DFT results

HfMo3S5Te3 (space group P3m1, No. 156) by HSE06+D3(BJ) (remark: without LO-TO splitting) → maximum zone-center phonon frequency (no LO-TO splitting) 472 cm⁻¹
LaY2NC2 (space group P-3m1, No. 164) by MACE-MPA-0 (machine-learned potential) (remark: without LO-TO splitting) → maximum zone-center phonon frequency (no LO-TO splitting) 410 cm⁻¹
K2InCl5 (space group C2, No. 5) by r2SCAN+D4 (remark: without LO-TO splitting) → maximum zone-center phonon frequency (no LO-TO splitting) 298 cm⁻¹
BaCu2 (space group P6/mmm) by DFT (r2SCAN) (remark: without LO-TO splitting) → maximum zone-center phonon frequency (no LO-TO splitting) 151 cm⁻¹
BiInO2S (space group P4mm, No. 99) by SevenNet-l3i5 (machine-learned potential) (remark: without LO-TO splitting) → maximum zone-center phonon frequency (no LO-TO splitting) 462 cm⁻¹
SrSn4Se2S3 (space group Immm, No. 71), same cell size and shape as SrPb4Se2S3 by DFT (r2SCAN) (remark: without LO-TO splitting) → maximum zone-center phonon frequency (no LO-TO splitting) 199 cm⁻¹
Cs2Li4PSb (space group Pmm2, No. 25) by PBEsol+D3(BJ)+SOC (remark: without LO-TO splitting) → maximum zone-center phonon frequency (no LO-TO splitting) 474 cm⁻¹
Mg4IrCu (space group I422, No. 97) by PET-OMAD-S (machine-learned potential) (remark: without LO-TO splitting) → maximum zone-center phonon frequency (no LO-TO splitting) 294 cm⁻¹
V5Ni (space group Cmmm, No. 65), at p = 3 GPa by MEAM (force field) (remark: without LO-TO splitting) → maximum zone-center phonon frequency (no LO-TO splitting) 338 cm⁻¹
Al3TiRh4 (space group P4/mmm), on the lattice of Mg3TiRh4 by PET-OMat-S (machine-learned potential) (remark: without LO-TO splitting) → maximum zone-center phonon frequency (no LO-TO splitting) 311 cm⁻¹
NaTl2TaO4 (space group Cm, No. 8) by DFT (r2SCAN) (remark: without LO-TO splitting) → maximum zone-center phonon frequency (no LO-TO splitting) 838 cm⁻¹
Ti2W (space group I4/mmm, No. 139), (001) in-plane biaxial strain of +3%, no out-of-plane cell relaxation by SevenNet-0 (machine-learned potential) (remark: without LO-TO splitting) → maximum zone-center phonon frequency (no LO-TO splitting) 231 cm⁻¹
Au3Cu (space group Pm-3m, No. 221), +3.6% shear deformation between [110] and [001] by DFT (r2SCAN) (remark: without LO-TO splitting) → maximum zone-center phonon frequency (no LO-TO splitting) 164 cm⁻¹
Zr2ZnAl (space group Cmmm, No. 65) by DFT (PBEsol) (remark: without LO-TO splitting) → maximum zone-center phonon frequency (no LO-TO splitting) 321 cm⁻¹
SbBr3 (space group P-1, No. 2), at p = 4 GPa by HSE06+D3(BJ) (remark: without LO-TO splitting) → maximum zone-center phonon frequency (no LO-TO splitting) 215 cm⁻¹
Cs2SeI4 (space group I4/mmm, No. 139), (001) in-plane biaxial strain of -2.4% by DFT (PBEsol) (remark: without LO-TO splitting) → maximum zone-center phonon frequency (no LO-TO splitting) 155 cm⁻¹
BaCdO2 (space group P3121) by r2SCAN+D3(BJ) (remark: without LO-TO splitting) → maximum zone-center phonon frequency (no LO-TO splitting) 561 cm⁻¹
Ga2CO (space group R-3m, No. 166), same cell size and shape as Al2CO by MACE-MPA-0 (machine-learned potential) (remark: without LO-TO splitting) → maximum zone-center phonon frequency (no LO-TO splitting) 599 cm⁻¹
K2CdTiO4 (space group I-4, No. 82) by DFT (r2SCAN) (remark: without LO-TO splitting) → maximum zone-center phonon frequency (no LO-TO splitting) 759 cm⁻¹
BiSAt (space group P21/m), +4.5% uniaxial strain along [100], other dimensions held by r2SCAN+D3(BJ) (remark: without LO-TO splitting) → maximum zone-center phonon frequency (no LO-TO splitting) 250 cm⁻¹
CaAgGa3 (space group I-4m2, No. 119) by PET-OMat-S (machine-learned potential) (remark: without LO-TO splitting) → maximum zone-center phonon frequency (no LO-TO splitting) 227 cm⁻¹
ZnMoN2 (space group P6_3/mmc, No. 194), (10-10) in-plane biaxial strain of -1.5% by hybrid DFT (HSE06) (remark: without LO-TO splitting) → maximum zone-center phonon frequency (no LO-TO splitting) 797 cm⁻¹
cubic BaF2, (001) in-plane biaxial strain of -1% by DFT (PBEsol) (remark: without LO-TO splitting) → maximum zone-center phonon frequency (no LO-TO splitting) 251 cm⁻¹ [observed: unstrained BaF2 (fluorite, Fm-3m): highest zone-centre phonon = 240.9 cm⁻¹ (single crystal, 300 K, Raman spectroscopy)]
chalcopyrite MgSiAs2 (space group I-42d), +3% biaxial strain in the (001) plane, other dimensions held by DFT (r2SCAN) (remark: without LO-TO splitting) → maximum zone-center phonon frequency (no LO-TO splitting) 370 cm⁻¹